First-principles data

| Crystal | Symmetry | Case | Method | Remark | Magnetic moment per atom [μB per atom] | measured |
|---|---|---|---|---|---|---|
| WVO4 | Cmmm | - | LAK | - | 0.37 | - |
| tetragonal lithium manganese arsenate (LiMnAsO₄) | I4̄ | -1.6% uniaxial strain parallel to [001] | DFT-PBE | - | 0.71 | - |
| orthorhombic CoMnAs₂ | Pmn2₁ | under 8 GPa pressure | LAK | - | 0.99 | - |
| cubic Ca₂NiWO₆ | Fm3̄m | - | WC+U | - | 0.20 | - |
| TiTaNi4 | F-43m | - | rSCAN | - | 0.29 | - |
| tetragonal gadolinium cuprate (Gd₂CuO₄) | I4/mmm | biaxially strained by -1.5% in the (001) plane | DFT-PBE | - | 1.99 | - |
| tetragonal Mn₂GaAl₂Pb | P4mm | lattice parameters set to Mn₂GaAl₂Ge values | DFT-PBE | - | 0.64 | - |
| α-FePO4 | P3121 | - | B3LYP | not the ground state | 0.83 | - |
| L10 FeNi | - | biaxially strained by +1% in the (001) plane | DFT (LDA) | - | 1.55 | unstrained Fe0.5Ni0.5 (alloy, Fm-3m): saturation moment per atom = 1.69 μB (experimental value quoted from Swartzendruber et al.) |
| rhombohedral NiPt | R3̄m | [0001], [112̄0] shear strain component = +4.5% | AM05 | - | 0.47 | unstrained Ni0.5Pt0.5 (alloy, Fm-3m): saturation moment per atom = 0.22 μB (average moment per atom) |
| KBi5V4O18 | Cm | - | DFT (r2SCAN) | - | 0.00 | - |
| tetragonal CrNbF₆ | I4/mmm | (001) biaxial strain, ε_∥ = +4.5%, ε_⊥ = 0 | DFT (r2SCAN) | - | 0.38 | - |
| orthorhombic Mg₂FeOF₄ | Cmcm | - | DFT (r2SCAN) | - | 0.50 | - |
| tetragonal Sr₂LuV₃O₈ | P4mm | - | DFT (r2SCAN) | - | 0.00 | - |
| monoclinic MnFe₂Al₂O₇ | Cc | - | PBE+U | - | 0.00 | - |
| rhombohedral AgCrSeTe | R3m | biaxially strained by -1.5% in the (0001) plane | DFT-PBEsol | - | 0.75 | - |